Computed values

compound  space group  system  measured  functional  remark  result
ordered GeS0.25Se0.5Te0.25  Pm  -  -  PBE0@PBE  -  calculated minimum direct band gap 1.737 eV
ordered Hg0.5Zn0.5Te  Pmn21  -  -  rev-vdW-DF2  -  ρ_calc 5.980 g/cc; avg. NN distance rNN 2.650 Å; a 4.334 Å; length of lattice vector b 5.127 Å; c-axis lattice parameter 13.03 Å; ⟨dNN⟩ (Hg site, 3-fold coordination) 2.802 Å
beta-Sn3N4  P63/m  -  Sn3N4 (Fd-3m): Vickers hardness = 11 GPa (load 1 N); Sn3N4 (γ, spinel, Fd-3m): shear modulus = 64 GPa (nanoindentation)  SevenNet-l3i5 (machine-learned potential)  -  Hill-averaged shear modulus GH 36.03 GPa; E_Hill 97.00 GPa; total energy with respect to the Fd-3m structure 99.33 meV per atom; VRH Poisson's ratio 0.346; empirical-model Hv 5.441 GPa; polycrystalline longitudinal sound velocity 5.216 km/s
cubic BaTiO3  Pm-3m  +3% biaxial strain in the (001) plane, other dimensions held  -  DFT-PBE  doubtful  hole conductivity effective mass (directional harmonic mean) 1.231 m0